## TaNbN2 in Pmm2
MACE-MPA-0 (machine-learned potential) results
G_Hill: 174.5 GPa
Young's modulus E in the Hill approximation: 458.5 GPa
Poisson's ratio from the Hill-averaged bulk and shear moduli: 0.314
polycrystalline longitudinal sound velocity: 7.477 km s⁻¹
S-wave velocity of the polycrystalline material: 3.897 km s⁻¹
Debye temperature derived from elastic moduli: 585.4 K

## bilayer calcium ruthenate in I4/mmm, No. 139
MACE-MPA-0 (machine-learned potential) results
G_Hill: 45.99 GPa
Young's modulus E in the Hill approximation: 125.3 GPa
elastic constant C11: 205.4 GPa
elastic constant C12: 112.8 GPa
elastic constant C13: 127.7 GPa
elastic constant C33: 226.3 GPa

## indium nitride in P6_3/mmc, No. 194
PBE results
G_Hill: 32.45 GPa
Young's modulus E in the Hill approximation: 90.77 GPa
energy relative to wurtzite: 384.5 meV atom⁻¹
Poisson's ratio from the Hill-averaged bulk and shear moduli: 0.399

## rock-salt tin monosulfide in Fm-3m, No. 225
r²SCAN+rVV10 results
G_Hill: 34.16 GPa
Young's modulus E in the Hill approximation: 86.51 GPa
ΔE (vs. Pnma phase): 88.59 meV atom⁻¹
expt.: SnS (Pnma): shear modulus 23.11 GPa (polycrystal, 97% dense, ultrasonic speeds), Young's modulus 39.6 GPa (ultrasonic pulse echo)

## B2 YZn in Pm-3m, No. 221
PET-OMat-S (machine-learned potential) results
G_Hill: 32.73 GPa
Young's modulus E in the Hill approximation: 81.97 GPa
elastic constant C11: 88.37 GPa
elastic constant C12: 38.56 GPa
elastic constant C44: 39.30 GPa
Poisson's ratio from the Hill-averaged bulk and shear moduli: 0.252
expt.: C11 99.7 GPa (single crystal, single-crystal measurement), C12 46.5 GPa (single crystal, single-crystal measurement), C44 47.3 GPa (single crystal, single-crystal measurement)

## Cd3SSeTe in P3m1
PET-OMat-S (machine-learned potential) results
G_Hill: 14.51 GPa
Young's modulus E in the Hill approximation: 39.08 GPa
elastic constant C11: 65.59 GPa
elastic constant C12: 31.27 GPa
elastic constant C13: 28.57 GPa
elastic constant C33: 73.65 GPa

## AsGa2AlN4 in Pm
PET-OMAD-S+D3(BJ) (machine-learned potential) results
G_Hill: 70.61 GPa
Young's modulus E in the Hill approximation: 182.8 GPa

## wurtzite gallium antimonide in P6_3mc, No. 186
MACE-MPA-0 (machine-learned potential) results
G_Hill: 26.51 GPa
Young's modulus E in the Hill approximation: 67.50 GPa
elastic constant C11: 86.03 GPa
elastic constant C12: 35.65 GPa
elastic constant C13: 24.96 GPa
elastic constant C33: 103.6 GPa
expt.: GaSb (F-43m): shear modulus 34 GPa (polycrystal, 298 K), Young's modulus 85 GPa (polycrystal, 298 K)

## WSiC2 in Cm, No. 8
PET-OMAD-S (machine-learned potential) results
G_Hill: 85.60 GPa
Young's modulus E in the Hill approximation: 228.0 GPa
Poisson's ratio from the Hill-averaged bulk and shear moduli: 0.332
polycrystalline longitudinal sound velocity: 6.330 km s⁻¹
S-wave velocity of the polycrystalline material: 3.175 km s⁻¹
Debye temperature derived from elastic moduli: 469.2 K

## MgHg2S2Se in P3m1, No. 156
SevenNet-0 (machine-learned potential) results
G_Hill: 12.70 GPa
Young's modulus E in the Hill approximation: 34.84 GPa
elastic constant C11: 64.11 GPa
elastic constant C12: 40.43 GPa
elastic constant C13: 30.50 GPa
elastic constant C33: 74.18 GPa

## Na2MgPbO4 in I-4m2, No. 119, at 3 GPa
MACE-MPA-0 (machine-learned potential) results
G_Hill: 62.01 GPa
Young's modulus E in the Hill approximation: 152.3 GPa
elastic constant C11: 202.0 GPa
elastic constant C12: 50.21 GPa
elastic constant C13: 54.28 GPa
elastic constant C33: 132.8 GPa

## Cu3TaSe4 in P-43m
PET-OMAD-S (machine-learned potential) results
G_Hill: 21.48 GPa
Young's modulus E in the Hill approximation: 53.63 GPa
elastic constant C11: 73.33 GPa
elastic constant C12: 16.59 GPa
elastic constant C44: 17.81 GPa
Poisson's ratio from the Hill-averaged bulk and shear moduli: 0.248

## Cd5S2SeTe2 in I-4m2, No. 119
Stillinger-Weber (force field) results
G_Hill: 26.93 GPa
Young's modulus E in the Hill approximation: 68.45 GPa
elastic constant C11: 82.28 GPa
elastic constant C12: 27.17 GPa
elastic constant C13: 36.84 GPa
elastic constant C33: 82.34 GPa

## CoPt in Imm2, No. 44
EAM (force field) results
G_Hill: 66.69 GPa
Young's modulus E in the Hill approximation: 182.7 GPa
expt.: CoPt (phase not stated): Young's modulus 196.13 GPa (tempered after quenching, partly ordered)

## WRuN2 in P6_3/mmc, No. 194
PET-OMat-S (machine-learned potential) results
G_Hill: 79.63 GPa
Young's modulus E in the Hill approximation: 218.5 GPa
elastic constant C11: 506.0 GPa
elastic constant C12: 207.1 GPa
elastic constant C13: 162.5 GPa
elastic constant C33: 486.5 GPa

## Mn2Fe3Ni5 in P2/m, No. 10
MACE-MPA-0 (machine-learned potential) results
G_Hill: 82.70 GPa
Young's modulus E in the Hill approximation: 210.2 GPa
Poisson's ratio from the Hill-averaged bulk and shear moduli: 0.271
polycrystalline longitudinal sound velocity: 5.669 km s⁻¹
S-wave velocity of the polycrystalline material: 3.178 km s⁻¹
Debye temperature derived from elastic moduli: 465.5 K